Computed values

[PBE0@PBE] cristobalite-type boron phosphate (I-4, tetragonal), at a pressure of 1.5 GPa: calculated Eg (direct) = 10.61 eV
[DFT (PBEsol)] cubic lanthanum triiodide (LaI3) (Fm-3m, cubic): minimum optical phonon frequency ω_min at the Γ point (imaginary modes negative) = -45.72 cm⁻¹
[DFT (PBEsol)] alpha-Ti (P63/mmc): volumetric mass density = 4.752 g/cm3, average nearest-neighbor distance ⟨dNN⟩ = 2.840 Å, a-axis lattice constant = 2.902 Å, cell parameter along the c axis = 4.586 Å, average of the 12 shortest interatomic distances from the Ti site = 2.871 Å; vs experiment: density 4.51 g/cm³ (α, hexagonal close-packed, 298 K), a = 2.95, c = 4.7 Å (hcp (A3))
[DFT (PBEsol)] rhombohedral AlInSc2N4 (R3m, rhombohedral): incompressibility = 213 GPa
[RPBE+D3] CuAu-ordered Ga2PAs: calculated Eg = 1.17 eV; vs experiment: GaP0.5As0.5 (alloy, F-43m): band gap 2.05 eV
[DFT (PBEsol)] zinc-blende SiGe: incompressibility = 81 GPa
[DFT (PBE)] zinc-blende indium(III) phosphide, at a pressure of 8 GPa: conduction-band effective mass = 0.08 m0; vs experiment: InP (F-43m) at ambient pressure: electron mass 0.079 m_e
[PET-OMAD-S (machine-learned potential)] rhombohedral GaScN2 (R-3m, rhombohedral), +2% (0001) biaxial strain: E_strained − E_unstrained = 12.24 meV per atom, mean in-plane stress (negative in compression) = 9.119 GPa
[PET-MAD-S 1.6 (machine-learned potential)] zinc-blende AlP (F-43m), -3% biaxial strain in the (001) plane: volume per atom = 19.9 Å3/atom
[r2SCAN meta-GGA] orthorhombic strontium monosilicide (SrSi) (Cmcm, orthorhombic): volume per atom = 27.7 Å3/atom; vs experiment: volume 27.64 Å³/atom (diffraction)
[r2SCAN meta-GGA] cubic Laves phase Mo2Zr, at a pressure of 10 GPa: volume per atom = 17.4 Å3/atom; vs experiment: Mo2Zr (Fd-3m) at ambient pressure: volume 17.92 Å³/atom (diffraction)
[PBE0] CuAu-ordered Ga2AsSb (P-4m2, tetragonal): calculated Eg (direct) = 1.329 eV; vs experiment: GaAs0.5Sb0.5 (alloy, F-43m): band gap 0.81 eV
[DFT-LDA] hexagonal beryllium (Be) (P6_3/mmc, hexagonal), -2.4% strain applied along the [0001] axis: (ρλ)_c = 22.10 10⁻¹⁶ Ω m²
[DFT-LDA] trigonal Hg2MgTe3 (P3m1, trigonal) (remark: without LO-TO splitting): top zone-centre optical mode = 255 cm⁻¹
[r2SCAN meta-GGA] alpha-tantalum hemicarbide: near-Fermi-level density of states (DOS, window half-width ≈ 0.2 eV) = 0.220 states/eV per atom, ⟨vF⟩ = 5.002 10⁵ m/s, isotropically averaged Drude plasma energy = 3.809 eV, ab-plane unscreened plasma frequency = 3.665 eV, c-axis Drude plasma frequency = 4.082 eV, directionally averaged resistivity–mean free path product = 22.43 10⁻¹⁶ Ω m²
[DFT (PBEsol)] tetragonal mercury gallium selenide (HgGa2Se4) (I-4, tetragonal), at the lattice parameters of HgGa2S4: average nearest-neighbor distance ⟨dNN⟩ = 2.401 Å, average of the 3 shortest interatomic distances from the Se site = 2.446 Å
[r2SCAN meta-GGA] hexagonal cadmium sulphide (CdS) (P6_3/mmc, hexagonal) (remark: doubtful: it includes the strain energy of another functional's geometry): relative energy vs. the wurtzite polymorph = 135.6 meV per atom
[DFT (PBEsol)] hcp K (P63/mmc): ρ0λ within the basal plane = 21.60 10⁻¹⁶ Ω m², (ρλ)_c = 21.84 10⁻¹⁶ Ω m²
[r2SCAN meta-GGA] cubic copper (Cu) (Fm-3m, cubic), at a pressure of 3 GPa: near-Fermi-level density of states (DOS, window half-width ≈ 0.2 eV) = 0.283 states/eV per atom, ⟨vF⟩ = 11.44 10⁵ m/s, isotropically averaged Drude plasma energy = 9.324 eV, directionally averaged resistivity–mean free path product = 6.508 10⁻¹⁶ Ω m²; vs experiment: Cu (Fm-3m) at ambient pressure: plasma energy 9 eV (approximate, Drude plasma energy)
[PET-OMat-S (machine-learned potential)] hcp elemental silver, at a pressure of 3 GPa (remark: without LO-TO splitting): top zone-centre optical mode = 173 cm⁻¹
[PET-OMat-S (machine-learned potential)] 6H-silicon carbide (P6_3mc, hexagonal): volume per atom = 10.5 Å3/atom; vs experiment: volume 10.36 Å³/atom (6-layer polytype, diffraction)
[HSE06@PBE] MgZnO2 (P-6m2), +2% biaxial strain in the (0001) plane: calculated Eg (direct) = 3.779 eV; vs experiment: MgZnO2 (alloy, P63mc): band gap 4.5 eV (film)
[DFT (PBEsol)] rock-salt SrO (Fm-3m): calculated Eg = 3.15 eV; vs experiment: band gap 5.7 eV
[DFT (PBEsol)] B2 RuTi: calculated Eg = 0.00 eV; vs experiment: band gap 0 eV (B2, a metal, no gap)
[DFT (PBEsol)] tetragonal AlMoTaTi (P4mm, tetragonal): minimum optical phonon frequency ω_min at the Γ point (imaginary modes negative) = 136.3 cm⁻¹, phonon-limited basal-plane resistivity at 300 K = 29.85 micro-ohm cm, e-ph resistivity at 300 K (I ∥ c) = 31.10 micro-ohm cm, λep = 0.261, electron MFP at 300 K = 7.735 nm
[DFT (PBEsol)] NiAs-type CuSn (P6_3/mmc, hexagonal), -2% strain applied along the [0001] axis: mean ε_trans = 0.515 %
[PET-OMat-S+D3(BJ) (machine-learned potential)] Al2GaN3 (Immm): volume per atom = 8.6 Å3/atom
[DFT (PBEsol)] Mg2Si (Fm-3m): longitudinal wave velocity of the polycrystalline aggregate = 7.695 km/s, polycrystalline transverse sound velocity = 4.826 km/s, elastic Debye temperature θD = 572.7 K; vs experiment: Debye temperature 398 K
[revPBE] tetragonal Ir3Ti (I4/mmm, tetragonal): near-Fermi-level density of states (DOS, window half-width ≈ 0.2 eV) = 0.737 states/eV per atom, ⟨vF⟩ = 3.843 10⁵ m/s
[DFT (PBEsol)] ScInN2 (P-4m2): E_f = -0.88 eV atom⁻¹
[DFT (PBEsol)] rhombohedral rubidium dichloroiodide (RbICl2) (R-3m, rhombohedral) (remark: without LO-TO splitting): top zone-centre optical mode = 263 cm⁻¹
[WC] cubic barium fluoride, -2% (111) biaxial strain: E_strained − E_unstrained = 5.109 meV per atom, mean in-plane stress (negative in compression) = -2.124 GPa